compound; space group; case; method; remark; result; experiment
3R-AgNiO2; -; -1.6% [11-20] uniaxial strain; DFT (PBE); -; net magnetic moment 0.23 μB/atom; -
KNaSbNbO6; F-43m; -; DFT (PBE); -; "lattice constant a 7.983 Å; density 4.867 g/cm³; mean distance to the nearest neighbour 2.158 Å; shortest distance from O to its first shell of neighbours 1.990 Å; longest distance from O to its first shell of neighbours 2.001 Å"; -
Ir4GeSi; P-6m2; -; MACE-MPA-0 (machine-learned potential); -; lowest optical phonon at the zone centre (negative if imaginary) -143.9 cm⁻¹; -
SnS; -; 2D form, uniaxial ε = +3.2% along the shortest lattice translation; DFT (PBEsol); without LO-TO splitting; highest zone-center phonon frequency 301 cm-1; -
SrCaPt3O8; R3m; -; HSE06@PBE; -; calculated smallest direct gap 2.615 eV; -
NaTaSe3; R3c; -; DFT-LDA; -; volume 23.2 Å³/atom; -
BaSrTi2O6; I4mm; +4.5% shear strain between [001] and [100]; DFT (PBEsol); -; calculated band gap 2.11 eV; BaSrTi2O6 (alloy, Pm-3m): band gap 3.46 eV (film, optical absorption edge)
SnGe2SeTe2; Imm2; +3.6% biaxial (001) strain at constant perpendicular cell length; DFT (PBE); doubtful: the gap is so narrow that the bands may be crossed or inverted; calculated band gap 0.13 eV; -